DFT results

We ran DFT (r2SCAN) on ThOsH6 (space group R-3m) (pressure: 6 GPa) and found that its lattice constant a is 4.484 Å, its lattice constant c is 11.36 Å, its density is 10.79 g/cm³, its mean distance to the nearest neighbour is 1.775 Å, its shortest distance from H to its first shell of neighbours is 1.677 Å and its longest distance from H to its first shell of neighbours is 1.677 Å.
When ordered AlAs0.75Sb0.25 (space group Pmm2) (ε_biax = -0.5% in the (001) plane) is calculated with DFT (r2SCAN), the lattice constant a is 4.082 Å, the lattice constant b is 8.173 Å, the lattice constant c is 5.823 Å, the density is 3.885 g/cm³, the mean distance to the nearest neighbour is 2.483 Å and the shortest distance from Al to its first shell of neighbours is 2.448 Å.
We ran DFT (r2SCAN) on FeB-type MnB (space group Pnma) and found that its lattice constant a is 5.482 Å, its lattice constant b is 2.957 Å, its lattice constant c is 4.107 Å, its density is 6.560 g/cm³ and its mean distance to the nearest neighbour is 1.977 Å. Experimentally, it has a = 5.56, b = 2.977, c = 4.145 Å (diffraction, on the paper's own axes) and a density of 6.2 g/cm³ (288 K).
We ran rev-vdW-DF2 on WSTe (space group R3m) (pressure: 2 GPa) and found that its lattice constant a is 3.331 Å, its lattice constant c is 19.29 Å, its density is 9.230 g/cm³, its mean distance to the nearest neighbour is 2.527 Å, its shortest distance from S to its first shell of neighbours is 2.431 Å and its longest distance from S to its first shell of neighbours is 2.431 Å.
When HfGe2 (space group Cmcm) is calculated with DFT (r2SCAN), the lattice constant a is 3.786 Å, the lattice constant b is 15.04 Å, the lattice constant c is 3.752 Å, the density is 10.07 g/cm³ and the mean distance to the nearest neighbour is 2.669 Å. In experiments on HfGe2 (Cmcm), a = 3.793 Å (polycrystal, powder X-ray diffraction, on the paper's own axes).
When T′-La2CuO4 is calculated with DFT (r2SCAN), the lattice constant a is 3.991 Å, the lattice constant c is 12.62 Å, the density is 6.695 g/cm³, the mean distance to the nearest neighbour is 2.211 Å, the shortest distance from La to its first shell of neighbours is 2.372 Å and the longest distance from La to its first shell of neighbours is 2.372 Å. In the lab, it shows a = 3.77, c = 13.25 Å (K2NiF4 type). In the lab, La2CuO4 (Cmce) shows a density of 7.03 g/cm³ (single crystal, annealed in N2).
We ran r²SCAN+D3(BJ) on Ta2CSe2 (space group R-3m) and found that its lattice constant a is 3.319 Å, its lattice constant c is 27.19 Å, its density is 10.21 g/cm³ and its mean distance to the nearest neighbour is 2.383 Å.
We ran DFT (r2SCAN) on In2AlP2As (space group P3m1) (ε_biax = -0.5% in the (0001) plane) and found that its lattice constant a is 4.102 Å, its lattice constant c is 10.11 Å, its density is 4.435 g/cm³, its mean distance to the nearest neighbour is 2.467 Å, its shortest distance from Al to its first shell of neighbours is 2.357 Å and its longest distance from Al to its first shell of neighbours is 2.490 Å.
When Mn2FePd (space group Pmm2) (pressure: 4 GPa) is calculated with DFT (r2SCAN) (remark: doubtful: the cells may be in different spin or electronic states, so their differences needn't come from the stated change), the lattice constant a is 2.741 Å, the lattice constant b is 4.452 Å, the lattice constant c is 4.631 Å, the density is 7.996 g/cm³, the mean distance to the nearest neighbour is 2.631 Å and the mean distance from the Pd site to its 12 nearest neighbours is 2.724 Å.
When ordered Cd0.5Hg0.5S (space group R3m) is calculated with hybrid DFT (HSE06), the lattice constant a is 4.177 Å, the lattice constant c is 40.87 Å, the density is 6.085 g/cm³, the mean distance to the nearest neighbour is 2.555 Å, the shortest distance from Cd to its first shell of neighbours is 2.550 Å and the longest distance from Cd to its first shell of neighbours is 2.553 Å.
When ordered Mo0.8W0.2 (space group P-1) is calculated with DFT (r2SCAN), the lattice constant a is 3.157 Å, the lattice constant b is 5.225 Å, the lattice constant c is 5.229 Å, the density is 12.02 g/cm³, the mean distance to the nearest neighbour is 2.727 Å and the mean distance from W to its 8 nearest neighbours is 2.732 Å.
We ran DFT (r2SCAN) on In2GaAlSb4 (space group Amm2) and found that its lattice constant a is 4.489 Å, its lattice constant b is 8.973 Å, its lattice constant c is 12.73 Å, its density is 5.268 g/cm³ and its mean distance to the nearest neighbour is 2.718 Å.
When MgNi2O3 (space group C2/m) is calculated with DFT-PBEsol, the lattice constant a is 5.091 Å, the lattice constant b is 8.733 Å, the lattice constant c is 2.956 Å, the density is 5.878 g/cm³, the mean distance to the nearest neighbour is 2.067 Å and the β of the conventional cell is 125.4 °.
We ran DFT (r2SCAN) on Rb2ZrClI3Br2 (space group Cm) (+3% uniaxial strain along [001]) and found that its lattice constant a is 10.77 Å, its lattice constant b is 11.55 Å, its lattice constant c is 7.926 Å, its density is 3.890 g/cm³, its mean distance to the nearest neighbour is 2.868 Å and its shortest distance from Zr to its first shell of neighbours is 2.457 Å.
We ran hybrid DFT (HSE06) on Ca3N2 (space group P-3m1) and found that its lattice constant a is 3.872 Å, its lattice constant c is 6.638 Å, its density is 2.857 g/cm³, its mean distance to the nearest neighbour is 2.414 Å, its shortest distance from Ca to its first shell of neighbours is 2.334 Å and its longest distance from Ca to its first shell of neighbours is 2.733 Å. Measurements on Ca3N2 (hexagonal) find a density of 2.63 g/cm³ (290 K).
We ran DFT (r2SCAN) on Al4SiGe3P4 (space group Cm) and found that its lattice constant a is 19.44 Å, its lattice constant b is 3.900 Å, its lattice constant c is 6.753 Å, its density is 3.121 g/cm³, its mean distance to the nearest neighbour is 2.375 Å and its β of the conventional cell is 96.65 °.